Q: What does MACE-MPA-0 (machine-learned potential) give for MgPbPt6O8 (Pm-3, cubic)?
A: The bulk modulus B_0 is 184 GPa.

Q: What does DFT (r2SCAN) give for CSi5 (P3m1, trigonal)?
A: The bulk modulus B_0 is 109 GPa.

Q: What does PET-OMAD-S (machine-learned potential) give for Nb4AsP3 (C2)?
A: The bulk modulus B_0 is 173 GPa.

Q: What does MACE-MPA-0 (machine-learned potential) give for CaVSi (P4/nmm, tetragonal)?
A: The bulk modulus B_0 is 56 GPa.

Q: What does MACE-MPA-0 (machine-learned potential) give for Ni2InAl3 (Fmm2, orthorhombic)?
A: The bulk modulus B_0 is 96 GPa.

Q: What does PET-OMAD-S (machine-learned potential) give for PbSiGe2 (P3m1)?
A: The bulk modulus B_0 is 54 GPa.

Task: estimate the DFT (LDA) result for NiSi2 (Fm-3m, cubic).
Answer: bulk modulus B_0 161 GPa

Task: estimate the DFT (r2SCAN) result for SnSe (Fm-3m, cubic) (on the lattice of CdSe).
Answer: bulk modulus B_0 101 GPa
In experiments on unstrained SnSe (alpha-SnSe, GeS type, orthorhombic Pnma), the bulk modulus is 31.1 GPa (synchrotron powder XRD in DAC).

Q: What does PET-OMat-S (machine-learned potential) give for RuNi2Ge6 (P-3m1)?
A: The bulk modulus B_0 is 112 GPa.

Q: What does MACE-MPA-0 (machine-learned potential) give for ZrHfN2 (P4/mmm, tetragonal)?
A: The bulk modulus B_0 is 267 GPa.

Task: estimate the DFT (r2SCAN) result for cubic perovskite RbPbI3.
Answer: bulk modulus B_0 17 GPa

Q: What does DFT (PBEsol) give for CsCl-type AlRu?
A: The bulk modulus B_0 is 220 GPa.
Measurements on it find a bulk modulus of 208 GPa.